stannite-type CdCu2GeTe4, +1.6% uniaxial strain along [001] by r2SCAN → a-axis length 6.146 angstrom, c-axis length 12.19 angstrom, crystal density 5.932 g/cc, mean nearest-neighbor separation 2.617 angstrom, distance from copper to the closest atom in its first coordination shell 2.575 angstrom, longest center-to-vertex distance in the Cu coordination polyhedron 2.575 angstrom; vs experiment: unstrained CdCu2GeTe4 (stannite, I-42m): a = 6.121, c = 11.913 Å (300 K); unstrained CdCu2GeTe4 (tetragonal, I-42m): density 6.05 g/cm³
zincblende MgSe, -2.4% biaxial strain in the (111) plane by r2SCAN → a-axis length 5.881 angstrom, crystal density 3.376 g/cc, mean nearest-neighbor separation 2.542 angstrom, distance from magnesium to the closest atom in its first coordination shell 2.542 angstrom, longest center-to-vertex distance in the Mg coordination polyhedron 2.563 angstrom, relative change in the (111) interplanar spacing 1.845 %; vs experiment: unstrained MgSe (cubic): density 4.2 g/cm³
Al2GaPAs2 (P3m1, no. 156), +1.2% biaxial strain in the (0001) plane by r2SCAN → a-axis length 4.011 angstrom, c-axis length 9.648 angstrom, crystal density 3.761 g/cc, mean nearest-neighbor separation 2.424 angstrom, distance from phosphorus to the closest atom in its first coordination shell 2.376 angstrom, longest center-to-vertex distance in the P coordination polyhedron 2.426 angstrom
CuPS3 (P4_2/mnm, no. 136) by r2SCAN → a-axis length 5.318 angstrom, c-axis length 14.91 angstrom, crystal density 3.005 g/cc, mean nearest-neighbor separation 2.094 angstrom, distance from copper to the closest atom in its first coordination shell 2.284 angstrom, longest center-to-vertex distance in the Cu coordination polyhedron 2.284 angstrom; vs experiment: a = 5.256, c = 15.066 Å (X-ray diffraction)
Mg2Cd3S5 (R3m), at 1 GPa by r2SCAN → a-axis length 4.075 angstrom, c-axis length 49.87 angstrom, crystal density 3.795 g/cc, mean nearest-neighbor separation 2.474 angstrom, distance from cadmium to the closest atom in its first coordination shell 2.518 angstrom, longest center-to-vertex distance in the Cd coordination polyhedron 2.534 angstrom
Eu2O2Se (P-3m1), -2% uniaxial strain along [11-20] by PBEsol → a-axis length 3.874 angstrom, c-axis length 6.970 angstrom, crystal density 7.721 g/cc, mean nearest-neighbor separation 2.429 angstrom, distance from europium to the closest atom in its first coordination shell 2.285 angstrom, longest center-to-vertex distance in the Eu coordination polyhedron 2.332 angstrom; vs experiment: unstrained Eu2O2Se (P-3m1): a = 3.902 Å (single crystal, 100 K, single-crystal X-ray diffraction)
Ti3Zr3Ge2Si (P-62m, no. 189) by r2SCAN → a-axis length 7.044 angstrom, c-axis length 3.759 angstrom, crystal density 6.071 g/cc, mean nearest-neighbor separation 2.681 angstrom
ZnIr2Hf (P4/mmm, no. 123) by r2SCAN → a-axis length 4.186 angstrom, c-axis length 3.495 angstrom, crystal density 17.04 g/cc, mean nearest-neighbor separation 2.727 angstrom
orthorhombic NiSi (Pnma, no. 62), +4.5% biaxial strain in the (001) plane by r2SCAN → a-axis length 5.352 angstrom, lattice parameter b 3.493 angstrom, c-axis length 5.319 angstrom, crystal density 5.796 g/cc, mean nearest-neighbor separation 2.294 angstrom, distance from silicon to the closest atom in its first coordination shell 2.294 angstrom; vs experiment: NiSi (Pnma): a = 5.15, b = 3.35, c = 5.6 Å (powder, X-ray diffraction, on the paper's own axes); unstrained NiSi (B31 (MnP type), Pnma): density 5.86 g/cm³
A15 NiV3 by PBEsol → a-axis length 4.609 angstrom, crystal density 7.174 g/cc, mean nearest-neighbor separation 2.373 angstrom, mean bond length at the V site for 14-fold coordination 2.678 angstrom; vs experiment: a = 4.708 Å (A15)
Cs3H2F (Immm, no. 71) by r2SCAN → a-axis length 4.389 angstrom, lattice parameter b 6.225 angstrom, c-axis length 13.26 angstrom, crystal density 3.848 g/cc, mean nearest-neighbor separation 3.070 angstrom
GaZnZrHf (F222, no. 22) by r2SCAN → a-axis length 6.055 angstrom, lattice parameter b 6.125 angstrom, c-axis length 7.826 angstrom, crystal density 9.264 g/cc, mean nearest-neighbor separation 2.909 angstrom, mean bond length at the Zr site for 12-fold coordination 2.955 angstrom
As2SSe2 (R-3m, no. 166) by rev-vdW-DF2 → a-axis length 3.752 angstrom, c-axis length 27.47 angstrom, crystal density 5.056 g/cc, mean nearest-neighbor separation 2.649 angstrom, distance from selenium to the closest atom in its first coordination shell 2.631 angstrom, longest center-to-vertex distance in the Se coordination polyhedron 2.631 angstrom
CdHg3Te4 (R3m), at 0.5 GPa by r2SCAN → a-axis length 4.630 angstrom, c-axis length 45.27 angstrom, crystal density 7.257 g/cc, mean nearest-neighbor separation 2.832 angstrom
ZnHfMg (P4/nmm, no. 129) by r2SCAN → a-axis length 3.277 angstrom, c-axis length 10.70 angstrom, crystal density 7.750 g/cc, mean nearest-neighbor separation 2.827 angstrom
ordered Sc0.25Al0.75N (P3m1, no. 156), -0.5% biaxial strain in the (0001) plane by r2SCAN → a-axis length 3.179 angstrom, c-axis length 10.32 angstrom, crystal density 3.344 g/cc, mean nearest-neighbor separation 1.911 angstrom, distance from nitrogen to the closest atom in its first coordination shell 1.882 angstrom, longest center-to-vertex distance in the N coordination polyhedron 2.162 angstrom
In2ScN3 (P-3m1, no. 164), -1% biaxial strain in the (0001) plane by r2SCAN → a-axis length 3.242 angstrom, c-axis length 7.966 angstrom, crystal density 7.250 g/cc, mean nearest-neighbor separation 2.284 angstrom, distance from scandium to the closest atom in its first coordination shell 2.253 angstrom, longest center-to-vertex distance in the Sc coordination polyhedron 2.253 angstrom
InTi2C MAX phase, -2.25% uniaxial strain along [0001] by r2SCAN → a-axis length 3.143 angstrom, c-axis length 13.82 angstrom, crystal density 6.251 g/cc, mean nearest-neighbor separation 2.334 angstrom, distance from titanium to the closest atom in its first coordination shell 2.121 angstrom, longest center-to-vertex distance in the Ti coordination polyhedron 2.121 angstrom; vs experiment: unstrained InTi2C (MAX phase, P63/mmc): a = 3.13, c = 14.06 Å; unstrained InTi2C (P63/mmc): density 6.2 g/cm³ (theoretical density from lattice parameters)
CaIrFeGe2 (F222) by r2SCAN → a-axis length 5.730 angstrom, lattice parameter b 5.732 angstrom, c-axis length 10.71 angstrom, crystal density 8.184 g/cc, mean nearest-neighbor separation 2.595 angstrom, mean bond length at the Ca site for 16-fold coordination 3.249 angstrom
InBi2SbTe6 (Cm, no. 8) by r2SCAN+D3(BJ) → a-axis length 20.89 angstrom, lattice parameter b 4.333 angstrom, c-axis length 7.495 angstrom, crystal density 7.003 g/cc, mean nearest-neighbor separation 2.996 angstrom, lattice angle β of the conventional cell 96.88 deg
InCuNiPd (P-1, no. 2) by r2SCAN → a-axis length 3.690 angstrom, lattice parameter b 3.996 angstrom, c-axis length 3.827 angstrom, crystal density 10.11 g/cc, mean nearest-neighbor separation 2.655 angstrom, mean bond length at the Cu site for 12-fold coordination 2.715 angstrom
YLa2O3 (P-3m1, no. 164), -2.4% biaxial strain in the (0001) plane by r2SCAN → a-axis length 3.430 angstrom, c-axis length 9.220 angstrom, crystal density 7.331 g/cc, mean nearest-neighbor separation 2.427 angstrom, distance from oxygen to the closest atom in its first coordination shell 2.316 angstrom, longest center-to-vertex distance in the O coordination polyhedron 2.691 angstrom
W2TaCN2 (C2, no. 5), at 5 GPa by r2SCAN → a-axis length 6.358 angstrom, lattice parameter b 5.015 angstrom, c-axis length 4.069 angstrom, crystal density 15.79 g/cc, mean nearest-neighbor separation 2.185 angstrom, mean distance d_avg of the 6 nearest atoms from the Ta site 2.195 angstrom
ordered Sn0.125Ge0.75Si0.125 (P3m1, no. 156), at 0.5 GPa by r2SCAN → a-axis length 4.055 angstrom, c-axis length 13.32 angstrom, crystal density 5.099 g/cc, mean nearest-neighbor separation 2.466 angstrom, distance from tin to the closest atom in its first coordination shell 2.557 angstrom, longest center-to-vertex distance in the Sn coordination polyhedron 2.604 angstrom
NiCuSn4 (P4/mmm) by r2SCAN → a-axis length 4.463 angstrom, c-axis length 6.357 angstrom, crystal density 7.830 g/cc, mean nearest-neighbor separation 2.726 angstrom, distance from copper to the closest atom in its first coordination shell 2.761 angstrom, longest center-to-vertex distance in the Cu coordination polyhedron 2.761 angstrom
Ba2SrCu3O6 (C2/m), +0.8% biaxial strain in the (100) plane by r2SCAN → a-axis length 9.257 angstrom, lattice parameter b 5.629 angstrom, c-axis length 6.735 angstrom, crystal density 6.150 g/cc, mean nearest-neighbor separation 2.154 angstrom, distance from oxygen to the closest atom in its first coordination shell 1.979 angstrom
PtTiS2Se2 (P3m1, no. 156) by r2SCAN+D3(BJ) → a-axis length 3.556 angstrom, c-axis length 11.29 angstrom, crystal density 6.246 g/cc, mean nearest-neighbor separation 2.449 angstrom
ZnAg2SiS4 (I-42m, no. 121) by r2SCAN → a-axis length 5.254 angstrom, c-axis length 12.03 angstrom, crystal density 4.373 g/cc, mean nearest-neighbor separation 2.271 angstrom; vs experiment: ZnAg2SiS4 (monoclinic, Pc): density 4.366 g/cm³ (calculated from X-ray cell)
BaIrGe3 (Fmm2) by r2SCAN → a-axis length 6.442 angstrom, lattice parameter b 6.461 angstrom, c-axis length 10.24 angstrom, crystal density 8.535 g/cc, mean nearest-neighbor separation 2.656 angstrom, mean bond length at the Ba site for 17-fold coordination 3.454 angstrom
ZnSc2Zr3 (P4/mmm, no. 123) by r2SCAN → a-axis length 3.191 angstrom, c-axis length 12.95 angstrom, crystal density 5.403 g/cc, mean nearest-neighbor separation 3.055 angstrom
YP5 (P21/m) by HSE06 → a-axis length 4.949 angstrom, lattice parameter b 9.385 angstrom, c-axis length 5.344 angstrom, crystal density 3.335 g/cc, mean nearest-neighbor separation 2.294 angstrom, lattice angle β of the conventional cell 102.0 deg
Nb (Cccm, no. 66) by r2SCAN → a-axis length 2.905 angstrom, lattice parameter b 5.239 angstrom, c-axis length 14.57 angstrom, crystal density 8.349 g/cc, mean nearest-neighbor separation 2.832 angstrom; vs experiment: Nb (bc cubic, Im-3m): density 8.57 g/cm³ (293 K)